Computed values

Compound; Symmetry; Case; Theory; Remark; Result; observed
LaInOSe2 (110) surface; Aem2, no. 39; 10.6 Å slab; HISS; -; theoretical smallest direct gap 2.917 eV; -
IrGe2 (110) surface; Fm-3m, no. 225; 8.4 Å slab; LDA; -; density of states within about 0.2 eV of the Fermi energy 0.529 states/eV per atom; -
Cu2CdSiS4; Pmn21, no. 31; Co(Cd) defect, 1 of 4 replaced; PBEsol; doubtful; theoretical maximum bandgap in the neighbourhood of the Fermi energy 0.523 eV; undoped Cu2CdSiS4 (orthorhombic, Pmn21): band gap 2.45 eV
PbVO3Cl (001) surface; Pnma, no. 62; 10.7 Å slab; HISS+SOC; -; theoretical VBM–CBM gap 3.40 eV; bulk PbVO3Cl (Pnma): band gap 2.25 eV (powder, diffuse reflectance)
stannite Cu2HgSnSe4; I-42m, no. 121; Mg(Sn) defect, 1 of 4 replaced; r2SCAN; -; energy of substitution -1.10 eV; -
RbBa2TaO5; Immm, no. 71; -; MACE-MPA-0+D3(BJ) (machine-learned potential); -; volume 18.2 Å³ per atom; -
ordered In0.8Ga0.2As; Cm, no. 8; In(As)^0 defect (site 3 of 5), 30-atom simulation cell, with respect to the elemental phases; HSE06; doubtful: it includes the strain energy of another functional's geometry; formation enthalpy 2.91 eV; -
Y2CoZn (110) surface; P4/mmm, no. 123; 4.8 Å slab; HSE06; -; "degree of spin polarisation around EF -9.27 %; highest spin magnetic moment among all atomic sites 1.754 μB"; -
PdAu4Al; Amm2, no. 38; Ag(Pd) defect, 1 of 6 replaced; r2SCAN; -; "lattice parameter a 4.142 Å; lattice parameter b 4.000 Å; unit cell dimension c 12.01 Å; average bond length at the dopant site (12 nearest neighbors) 2.883 Å; relative change in mean atomic volume 0.590 %"; -
Nb4WCr3N4; Amm2, no. 38; V(Nb)^0 defect (site 2 of 3), 24-atom simulation cell, with respect to the elemental phases; LDA; doubtful: it includes the strain energy of another functional's geometry; formation enthalpy 3.73 eV; -
CsYHgSe3 (110) surface; Cmcm, no. 63; 8.1 Å slab; HSE06; -; conduction band minimum below the vacuum level 2.61 eV; -
MgZn2Se2Te; Imm2; -; PBEsol; -; formation energy -0.71 eV per atom; -
Rh4ZnGe2; P4/mmm, no. 123; V(Rh)^0 defect, periodic cell with 28 atoms; PBEsol; -; density of states within about 0.4 eV of the Fermi energy 0.369 states/eV per atom; -
ordered FeSi0.25Ge0.75; R3, no. 146; -; PBEsol; -; volume 11.8 Å³ per atom; -
orthorhombic antimony selenide; Pnma, no. 62; I(Se) defect (3-fold site), 1 of 24 replaced; PET-MAD-S 1.6+D3(BJ) (machine-learned potential); -; energy of substitution -0.09 eV; -
B2 WMo; Pm-3m; V substituting for W, 1 in 16; HSE06; -; energy of substitution -0.64 eV; -
MgVO3; Cmcm; P substituting for Mg, 1 in 6; SOGGA; -; theoretical electronic gap between occupied and empty levels 0.352 eV; -
Pd3Au12In; P4/mmm, no. 123; -; r2SCAN; -; "lattice parameter a 4.092 Å; unit cell dimension c 16.43 Å"; -
Mo7Ag; C2/m; Zn substituting for Ag, 1 in 4; WC; doubtful: it includes the strain energy of another functional's geometry; energy of substitution -1.38 eV; -
Pt3TeSSe4; P3m1, no. 156; -; vdW-DF-cx; -; density of states within about 0.4 eV of the Fermi energy 0.277 states/eV per atom; -
TiV2MoN4; P3m1, no. 156; Ta(Mo) defect, 1 of 4 replaced; HSE06; -; density of states within about 0.4 eV of the Fermi energy 0.261 states/eV per atom; -
InAl3P3As; R3m, no. 160; V(In)^0 defect, 32-atom simulation cell, with respect to the elemental phases; BLYP; doubtful: it includes the strain energy of another functional's geometry; formation enthalpy 2.77 eV; -
RbAuI4O12; C2; Sn substituting for I (site 1 of 2), 1 in 8; HSE06; -; "theoretical maximum bandgap in the neighbourhood of the Fermi energy 1.426 eV; theoretical electronic gap between occupied and empty levels 0.000 eV"; undoped RbAuI4O12 (C2): band gap 2.5 eV
gahnite (zinc aluminate); -; Co(Zn) defect, 1 of 4 replaced; r2SCAN; -; "total spin moment per cell 3 μB; highest spin magnetic moment among all atomic sites 2.528 μB"; -